DFT results

r²SCAN+rVV10 predicts that a $\mathrm{N_{i}}$ center in Sc$_6$Sb$_5$Te (C2/m) has a binding energy of one added N atom of -0.06 eV, a volume that one added N atom takes up of 14.5 Å³ and a change of the cell's net moment with one N atom added of 0.00 μB.
r2SCAN predicts that the (123) surface of Tb3Au3Ga8 (Immm) has a surface energy of 1.0 J/m².
r2SCAN gives Al$_8$As$_7$N (F-43m) a magnetic moment of 0.0 μB per atom.
r2SCAN gives Co$_3$Be$_5$ (Im-3m) a bulk modulus of 196 GPa.
QSGW with the vertex gives CaC2-type BaO$_2$ a band gap by QSGW with the vertex of 5.57 eV and a least direct gap by QSGW with the vertex of 5.57 eV.
HSE06 predicts that Gd$_{12}$BiNb$_3$O$_{28}$ (C2/m) has a theoretical band gap of 3.3 eV.
r²SCAN+rVV10 predicts that Hf$_2$N(1 1 1) surface (P4$_2$/mnm) has a surface energy of 2.5 J/m².
HSE06 gives Ir$_4$Si$_5$ (P-4c2) a theoretical band gap of 0.7 eV.
r2SCAN predicts that HfSi$_2$O$_6$ (C2/c) has a shear modulus of 56 GPa and a Young's modulus of 139 GPa.
r²SCANh predicts that CuGa5O8 (F-43m) has a magnetic moment of 0.0 μB per atom.
HSE06 predicts that Y$_{11}$FeF$_{36}$ (P1) has a theoretical band gap of 5.3 eV.
r²SCAN+D4 gives Bi$_4$SeS$_2$ (R-3m) a magnetic moment of 0.0 μB per atom.
r2SCAN gives half-Heusler HfRhBi a density of 12.55 g/cm³, an energy above competing phases of -106 meV/atom and a cohesive energy of 5.43 eV/atom.
r2SCAN predicts that Pr$_2$BeSb$_4$ (P-4m2) has a bulk modulus of 66 GPa.
r2SCAN predicts that EuYIn (P6$_3$/mmc) has a magnetic moment of 2.4 μB per atom.
r²SCAN+D4 gives Ga$_2$Se$_3$(11-23) surface (R-3m) (remark: perhaps lowered by a distortion) a surface energy of 0.2 J/m².
HSE06 predicts that Ba$_2$Sn$_3$O$_8$ (C2/m) has a complexity factor of the electrons in HSE06 of 1, an electron mass in HSE06, in the lightest direction of 0.31 mₑ, an electron mass in HSE06, in the heaviest direction of 0.49 mₑ, an assured complexity factor of the electrons in HSE06 of 1, an assured density-of-states mass of the electrons in HSE06 of 0.38 mₑ and a least vertical distance from the electrons' band to the next, near its edge, in HSE06, up to 5 eV of 3.15 eV.
In experiments on PdS2 (Pbca), the band gap is 0.7 eV. HSE06 predicts that orthorhombic PdS2 (Pbca) has a theoretical least direct gap of 1.74 eV and a theoretical band gap with spin-orbit coupling of 0.86 eV.
r²SCAN+rVV10 gives rock salt PbPo(1 0 0) surface a semilocal electron affinity of 4.19 eV and a semilocal ionisation energy of 4.77 eV.
HSE06 gives Ca$_2$Ni$_3$O$_8$ (C2/m) a theoretical band gap of 2.5 eV.
r²SCAN+rVV10 predicts that Nb$_5$Si$_2$As (I4/mcm) has a formation energy of -0.7 eV per atom.
the study of doping limits (r²SCAN+rVV10, against HSE06's band edges) predicts that Ca$_3$Al$_3$N$_5$ (P-1) has a n-type doping limit below the conduction-band bottom of 0.14 eV.
the study of doping limits (r²SCAN+rVV10, against HSE06's band edges) gives Pb$_4$TeCl$_6$ (Imm2) a n-type doping limit below the conduction-band bottom of 0.58 eV and a p-type doping limit above the valence-band top of 1.15 eV.
PBEsol predicts that CuAl$_7$Ti$_8$N$_{16}$(0 3 1) surface (P-1) has a surface energy of 1.4 J/m².